DFT-PBEsol run on tetragonal YPt2Si2 (yttrium platinum silicide) in #129 finished: average volume per atom = 16.9 Å³ per atom
DFT-PBEsol run on orthorhombic CoNiSi2 (cobalt nickel silicide) in #31, -1.5% biaxial strain in the (100) plane finished: lattice parameter along the a axis = 3.225 Å, b = 5.088 Å, c = 5.634 Å, density = 6.243 g/cm^3, average nearest-neighbor distance = 2.251 Å, min. Si–1NN distance = 2.237 Å
PBE+U run on rhombohedral Co3PO4F3 in #146 finished: maximum atom-resolved spin moment = 2.740 μB
DFT (LDA) run on trigonal BaCd2P2 (barium cadmium phosphide) in #164 finished: calculated lowest direct band-gap energy E_dir = 0.761 eV [expt.: band gap 1.51 eV (extrapolated with Varshni's formula, for 0 K, by photoluminescence)]
DFT-PBEsol run on monoclinic PtNiSi2 (platinum nickel silicide) in #6, +1.5% shear strain between [100] and [010] finished: mean density of states in a window of roughly ±0.4 eV centred on E_F = 0.288 states/eV per atom, E(ε) − E(0) = 0.893 meV per atom, shearing stress = 1.410 GPa
DFT (LDA) run on tetragonal Pb2CuTeO6 in #87 finished: calculated band gap = 0.00 eV
DFT-PBEsol run on Suzuki-type Na6MnCl8 finished: lattice parameter along the a axis = 11.15 Å, density = 2.285 g/cm^3, average nearest-neighbor distance = 2.665 Å, min. Mn–1NN distance = 2.526 Å, first-shell Mn bond distance (max.) = 2.526 Å [expt.: a = 11.227 Å (Mg6MnO8 type, powder, 300 K, X-ray and neutron diffraction)]
DFT-PBEsol run on monoclinic La3Al3N2O6 in #8, +1.5% uniaxial strain along [010] finished: first-shell La bond distance (max.) = 2.661 Å, mean transverse normal strain = -0.430 %
PET-OMat-S (machine-learned potential) run on trigonal IrNi3Si2 (iridium nickel silicide) in #164 finished: B_0 = 228 GPa
DFT-PBE run on rhombohedral PtAuZn2Ge2 (platinum gold zinc germanide) in #166 finished: mean density of states in a window of roughly ±0.2 eV centred on E_F = 0.347 states/eV per atom
PET-OMat-S (machine-learned potential) run on trigonal intermetallic IrPtCu in #156 (remark: without LO-TO splitting) finished: highest phonon wavenumber at q = 0 (without LO–TO splitting) = 234 cm-1
PBE0 run on trigonal HfSnS4 (hafnium tin sulfide) in #164, -1.2% biaxial strain in the (0001) plane finished: calculated lowest direct band-gap energy E_dir = 3.201 eV